| Crystal | Space group | System | Theory | Remark | Result | experimental value |
|---|---|---|---|---|---|---|
| chalcopyrite silver gallium diselenide(110) surface | I-42d, no. 122 | 4.2 Å film | HSE06 | - | calculated band-gap energy 3.2 eV | bulk AgGaSe2 (chalcopyrite, I-42d): band gap = 1.83 eV (300 K) |
| trigonal AlIn2AsSb2(11-20) surface | P3m1, no. 156 | 4.5 Å film | r²SCAN | doubtful: it includes the strain energy of another functional's geometry | γ_surf 0.4 J/m2 | - |
| monoclinic ordered Hf0.5Zr0.5O2(010) surface | Pc, no. 7 | 15.7 Å film | PBE | doubtful: it includes the strain energy of another functional's geometry | γ_surf 1.2 J/m2 | - |
| monoclinic Al3Ga2InP6 | Cm, no. 8 | Vac_{P}[0] (site 1 of 6), 36-atom cell, from the pure elements | PBEsol | - | ΔEf 2.7 eV | - |
| cotunnite (PbCl2) | Pnma | (010) surface, 4.5 Å film | WC | - | calculated direct band gap 3.230 eV | PbCl2 (Pnma): band gap = 4.86 eV (probably a direct gap, at an unstated temperature, from optical spectra, on microcrystals embedded in NaCl) |
| rhombohedral AlIn3P2As2 | R3m, no. 160 | Ge_{As} (next to 3 Al and 1 In), 12.5% Ge | revPBE+D3(BJ) | - | calculated largest spacing between adjacent energy levels near the Fermi level 0.690 eV; calculated energy of the lowest unoccupied state relative to the highest occupied state 0.000 eV | - |
| orthorhombic RuTiO4 | Cmmm, no. 65 | - | MACE-MPA-0 (machine-learned potential) | - | V/N 11 Å³/atom | - |
| tetragonal MoTiC | I-4m2, no. 119 | - | SevenNet-0 (machine-learned potential) | - | enthalpy of formation -0.6 eV atom⁻¹ | - |